DFT results

Calculations on the molybdenum carbide Mo₆C₅ in No. 12 with PBEsol yield an average volume per atom of 10.7 Å^3/atom.
Calculations on ordered In₀.₅Ga₀.₅N in No. 115 with PBE+D3 yield an average volume per atom of 13.7 Å^3/atom.
Calculations on Ruddlesden-Popper dibarium stannate in No. 139 with LDA yield an average volume per atom of 16.0 Å^3/atom. When it is measured, the volume is 16.17 Å³/atom (diffraction).
With PET-OMat-S (machine-learned potential), we obtain for LiFeSbO4 in Pnma (remark: not the ground state) an average volume per atom of 12.7 Å^3/atom.
Calculations on zinc-blende tin monocarbide with PBE yield an average volume per atom of 16.5 Å^3/atom.
With PBEsol, we obtain for ordered Sc₀.₆₂₅Al₀.₃₇₅N in No. 187 an average volume per atom of 12.0 Å^3/atom.
With MACE-MPA-0 (machine-learned potential), we obtain for the copper cadmium oxide CuCdO₂ in No. 156 an average volume per atom of 14.2 Å^3/atom.
With MACE-MPA-0 (machine-learned potential), we obtain for alpha-Ga₄GeO₈ (-1% biaxial strain in the (010) plane) an average volume per atom of 11.1 Å^3/atom. When unstrained Ga4GeO8 (C2/m) is measured, the volume is 10.84 Å³/atom (diffraction).
Calculations on W3MoSe7Te in Cm with GFN1-xTB (tight binding) yield an average volume per atom of 19.0 Å^3/atom.
With PBEsol, we obtain for TaO₂ (tantalum(IV) oxide) in No. 225 (at 6 GPa) an average volume per atom of 9.9 Å^3/atom. In experiments on TaO2 (I41/a) at ambient pressure, the volume is 11.31 Å³/atom (diffraction).
With PBE+U, we obtain for K2MgCrF7 in Imma an average volume per atom of 14.8 Å^3/atom.
Calculations on cubic perovskite BaMoO3 in Pm-3m with PBEsol yield an average volume per atom of 12.9 Å^3/atom.
Calculations on CuPt-type In₀.₅Ga₀.₅P (+2% biaxial strain in the (0001) plane) with PET-OMAD-S (machine-learned potential) yield an average volume per atom of 23.4 Å^3/atom.
With PBEsol, we obtain for ordered InCl₀.₅Br₀.₅ in No. 166 an average volume per atom of 32.4 Å^3/atom.
Calculations on BaSnO₂S in No. 123 (at 3 GPa) with SevenNet-l3i5 (machine-learned potential) yield an average volume per atom of 17.9 Å^3/atom.
Calculations on ordered Ge₀.₂₅Si₀.₇₅ in No. 115 (-1% biaxial strain in the (100) plane) with Tersoff (force field) yield an average volume per atom of 20.4 Å^3/atom.
With GFN1-xTB (tight binding), we obtain for GeSi₄C in No. 156 (+1% biaxial strain in the (0001) plane) an average volume per atom of 18.9 Å^3/atom.
With PBEsol, we obtain for KH₂PO₃S in No. 8 (+3% biaxial strain in the (100) plane) an average volume per atom of 14.6 Å^3/atom. Experiment gives unstrained KH2PO3S (Cm) a volume of 14.40 Å³/atom (293 K, diffraction).
Calculations on SrTi2HfO6 in R32 with MACE-MPA-0 (machine-learned potential) yield an average volume per atom of 11.8 Å^3/atom.
Calculations on Zr₃Si₃N₈ in No. 146 with PBEsol yield an average volume per atom of 11.6 Å^3/atom.
With PBEsol, we obtain for Nb₃AsP₂ in No. 5 (-1.6% biaxial strain in the (001) plane) an average volume per atom of 15.7 Å^3/atom.
Calculations on the indium gallium aluminum oxide InGaAl₂O₆ in No. 146 with SevenNet-l3i5 (machine-learned potential) yield an average volume per atom of 10.0 Å^3/atom.
With MACE-MPA-0 (machine-learned potential), we obtain for the Mo-Rh compound Mo₂Rh₃ in No. 164 an average volume per atom of 14.8 Å^3/atom.
Calculations on the cesium potassium gallium fluoride Cs₂KGaF₆ in No. 225 with PET-OMAD-S (machine-learned potential) yield an average volume per atom of 17.9 Å^3/atom.